Calculated properties

compound, space group, system, method, result, observed
AlCoPtNi, Pmmm, -, PET-OMat-S (machine-learned potential), volume per atom 12.6 Å3/atom, -
zincblende yttrium nitride, -, -, GGA-PBEsol, VRH shear modulus G 31.94 GPa; Young's modulus (Voigt–Reuss–Hill average) 87.99 GPa; energy relative to the rock-salt phase 308.7 meV per atom; VRH Poisson's ratio 0.377; polycrystalline longitudinal elastic wave velocity v_l 5.817 km s⁻¹, -
GeSSe, -, two-dimensional crystal, PET-MAD-S 1.6+D3(BJ) (machine-learned potential), average in-plane Young's modulus Y_2D 60.27 N/m, -
zincblende cadmium sulfide, -, uniaxially strained by +1% along [001], r²SCAN, volume per atom 25.3 Å3/atom, unstrained CdS (F-43m): volume 24.81 Å³/atom (diffraction)